tantalum(IV) selenide (R-3m) / optPBE-vdW / volume: 23.6 Å³ per atom [observed: TaSe2 (P63/mmc): volume = 21.67 Å³/atom (diffraction)]
elemental silicon-III, +2.4% uniaxial strain along [111] / PET-MAD-S 1.6 (machine-learned potential) / energy relative to the unstrained cell: 5.271 meV/atom / uniaxial stress, positive in tension: 3.751 GPa
Sc2InAlN4 (R-3m) / DFT (PBEsol) / static permittivity: 36.6
Sr2PdAg (P4/mmm) / DFT (r2SCAN) / resistivity at 300 K: 15.4 μΩ cm
BaSrCuSb2 (Cmc21) / HISS / computed band gap: 0.00 eV
CdZnSSe (P3m1), -1.6% biaxial strain in the (0001) plane / DFT (r2SCAN) / lowest optical phonon at the zone centre (negative if imaginary): 25.24 cm⁻¹
CoBiS (Pmn21), +2.25% biaxial strain in the (010) plane / PBEsol+DMFT / largest lasting moment of a d shell in the paramagnet: 0.186 μB / largest instantaneous moment of a d shell: 1.396 μB / mass enhancement of the quasiparticles: 1.457
zinc(II) selenide (P42/mnm) / optB88-vdW / volume: 25.2 Å³ per atom [observed: ZnSe (F-43m): volume = 22.76 Å³/atom (diffraction)]
Sc2LaNi (P4mm) / TM / energy of formation: -0.06 eV per atom
LaZrPd2 (P4/mmm) / MACE-MPA-0 (machine-learned potential) / lowest optical phonon at the zone centre (negative if imaginary): 48.65 cm⁻¹
CaZnPb (P63mc), at 0.5 GPa / hybrid DFT (HSE06) / computed band gap: 0.00 eV
SrBeSi2As4 (I-4) / PET-MAD-S 1.6 (machine-learned potential) / energy of formation: -0.24 eV per atom
magnesium carbodiimide (R-3m), -1% uniaxial strain along [11-20] / MS1 / energy relative to the unstrained cell: 0.596 meV/atom / uniaxial stress, positive in tension: -1.332 GPa
ordered Ga0.5Al0.5P (Pmc21) / DFT (PBEsol) / energy of formation: -0.48 eV per atom
BaLaAg2Sb2 (P-3m1) / DFT (PBEsol) / elastic constant C33: 55.87 GPa / elastic constant C44: 30.59 GPa / Drude plasma energy (mean over directions): 2.410 eV / Drude plasma energy (in the basal plane): 2.870 eV / Drude plasma energy (along c): 0.970 eV / resistivity times mean free path, ρλ (mean over directions): 29.80 10⁻¹⁶ Ω m²
Mg2PN3 (Cmc21) / DFT (r2SCAN) / lowest optical phonon at the zone centre (negative if imaginary): 244.1 cm⁻¹ / mean lattice thermal conductivity at 300 K: 27.60 W/(m K) / mean lattice thermal conductivity at 300 K with a single isotope of each element: 28.31 W/(m K)
Ta3W4Ti (Pmm2) / EAM (force field) / bulk modulus: 205 GPa
MgSc2In (P4/mmm) / DFT (r2SCAN) / volume: 22.4 Å³ per atom
ZnSeF (C2), +0.8% biaxial strain in the (001) plane / MACE-MPA-0+D3(BJ) (machine-learned potential) / energy relative to the unstrained cell: 0.423 meV/atom / mean in-plane stress, positive in tension: 0.408 GPa
YMnPb (P63/mmc) / MS-PBEl / net moment: 1.27 μB per atom
Ca2PtGaO6 (R-3), at 16 GPa / DFT (PBEsol) / computed band gap: 0.00 eV
Cu2YGaS4 (I-4) / SCAN (remark: doubtful: it includes the strain energy of another functional's geometry) / energy of formation: -1.05 eV per atom
bct indium metal, +1% uniaxial strain along [001] / HISS / computed band gap: 0.00 eV [observed: unstrained In (I4/mmm): band gap = 0 eV (a metal, no gap)]
MgCd7O8 (P3m1) / DFT (r2SCAN) / density: 6.235 g/cm³ / mean distance to the nearest neighbour: 2.119 Å / lattice constant a: 7.183 Å / lattice constant c: 5.599 Å / mean distance from the O site to its 4 nearest neighbours: 2.171 Å